DFT results

According to r²SCAN+rVV10, MgP4 (P41212) has a calculated direct band gap of 1.65 eV. At the r²SCAN+U level, NiSn(BO3)2 (R-3) shows a density of 5.17 g/cm^3 and an energy above the lowest-energy combination of other phases of -30 meV/atom. At the HSE level, CoSbTe (Pca2_1) shows a calculated band-gap energy of 0.70 eV. At the r²SCAN+U level, ilmenite-type NiMnO3 (R-3) shows a largest site-resolved magnetic moment of 2.57 μB, a magnetic polarization J of 0.25 T and an energy advantage of parallel spin alignment over the best alternative arrangement of -62 meV per magnetic atom. Experimentally, it has an ordered moment of 2.2 μB (for Mn, neutron diffraction) and a saturation magnetisation of 0.126 T (ilmenite, 298 K). At the r²SCAN+U+rVV10 level, Rb2WOF6 (110) (Cm) shows a surface energy γ of 0.15 J/m2. At the strained cells' stresses (r²SCAN+rVV10) level, TlBiS4 (Pcca) (temperature: 900, bands: hse06, carriers: electrons, doping: 19) shows a P-wave modulus (AMSET input) of 63 GPa. At the r²SCAN level, Zr3Zn (Pm-3n) (spin-orbit: if heavy) shows an ω_log (r2SCAN, with any SOC correction) of 14.5 meV, a clean-limit London penetration depth (r2SCAN, with any spin-orbit correction) of 68 nm, a r2SCAN superconducting coherence length in the clean limit, including any spin-orbit correction of 67 nm, a r2SCAN pairing gap variation over the Fermi surface, with spin-orbit correction if any of 55 % and a product λ⟨ω²⟩ of EPC constant and mean square phonon frequency in r2SCAN, with any SOC correction of 169 meV². According to r²SCAN, AlSi2ON3 (P6_3/m) (temperature: 300, grain: 20) has a largest principal value of the r2SCAN BTE lattice thermal conductivity tensor at room temperature of 144.62 W m⁻¹ K⁻¹, an average lattice thermal conductivity κL at room temperature without isotope scattering (Boltzmann transport equation, r2SCAN) of 65.66 W m⁻¹ K⁻¹, a Γ_4ph/Γ_total of heat-carrying phonons at room temperature (r2SCAN, BTE) of 2.8 %, a MFP below which phonons contribute 50% of κ_lat at room temperature (r²SCAN, BTE) of 85.1 nm, a phononic thermal conductivity κph parallel to the crystallographic a axis at room temperature from the BTE at the r2SCAN level of 24.59 W m⁻¹ K⁻¹ and a κL along b at room temperature (r2SCAN, phonon BTE) of 24.59 W m⁻¹ K⁻¹. According to r²SCAN with independent particles and HSE06's gap, where absorption reaches 1 per μm, LiMg11HgAu5Al6O24 (P-1) (remark: by direct transitions alone, 0.30 eV above the indirect gap) has an optical absorption edge taken at α = 1 μm⁻¹ of 2.37 eV. At the r²SCAN level, silicon dioxide (SiO2) (Ia-3) shows a formation energy from the elements of -3.00 eV per atom. Measurements on SiO2 (α-quartz) find a formation enthalpy of -910.7 kJ/mol (298 K, assessed for consistency with phase equilibria). According to HSE, vanadium(V) oxide (V2O5) (P4/n) has a calculated band-gap energy of 2.40 eV. In experiments on V2O5 (Pmmn), the band gap is 2.34 eV. According to r²SCAN, BiSn4PTe4 (11-20) (R3m) has a surface energy γ of 0.31 J/m2. At the r²SCAN level, Fe4AlSi3 (R-3m) shows an average volume per atom of 10.4 Å3/atom. At the r²SCAN level, LiLuZnP2 (P3m1) (temperature: 300) shows a c-axis lattice thermal conductivity at room temperature from the Boltzmann transport equation with r2SCAN of 6.43 W m⁻¹ K⁻¹. According to r²SCAN+U, BaCu6O4 (P2_1/c) has a formation energy from the elements of -1.00 eV per atom. According to HSE06+D3, bismuth arsenide (BiAs) (Pnma) has an average volume per atom of 25.9 Å3/atom. According to r²SCAN, Mg4Si6O6N6Te (P-43m) has a density of 3.03 g/cm^3, an energy above the lowest-energy combination of other phases of 99 meV/atom and a cohesive energy of 5.58 eV per atom. According to HSE, WO2 (I4/m) (no spin) has a formation energy from the elements of -1.82 eV per atom. In the lab, WO2 (P21/c) shows a formation enthalpy of -589.6 kJ/mol (298 K, Kubaschewski thermochemical tables). At the r²SCAN level, Li2Si (Pnma) shows a bulk modulus B of 43 GPa. At the anisotropic Eliashberg theory in r²SCAN level, InNb6N3 (P6_3/mmc) (spin-orbit: if heavy) shows a superconducting transition temperature from anisotropic Eliashberg theory in r2SCAN, including any correction for spin-orbit coupling of 10.4 K. According to r²SCAN, Zr6Ti2Re (C2/m) has an average volume per atom of 20.9 Å3/atom. According to r²SCAN+rVV10, quasi-harmonic to first order, InAlO3 (P6_3/mmc) has an αV/3 at room temperature (r2SCAN) of 5.0 10⁻⁶/K, a mean linear CTE (300–1000 K, r2SCAN) of 6.7 10⁻⁶/K, a mode-averaged Grüneisen parameter at room temperature calculated with the r²SCAN functional of 1.13 and a r2SCAN thermal pressure coefficient at room temperature of 3.11 MPa/K. At the r²SCAN+rVV10 level, SiTe4 (P-4) shows a calculated band-gap energy of 0.10 eV. At the r²SCAN+U level, Ca2AgNi2V3O12 (I4_1/acd) (remark: the magnetic order is undecided) shows a net magnetization of 0.00 μB/atom.